{"formula": "K2S2O7", "sg": "P1", "experiment": "K2S2O7 (C2/c): volume 14.95 Å³/atom (diffraction)", "xc": "DFT-r2SCAN", "atomic volume [Å3/atom]": 16.2}
{"formula": "tetragonal CsRbS", "sg": "#129", "xc": "r²SCAN+rVV10", "ρ [g/cm3]": 3.71, "decomposition energy (negative if stable) [meV per atom]": 33, "atomization energy per atom [eV/atom]": 2.80}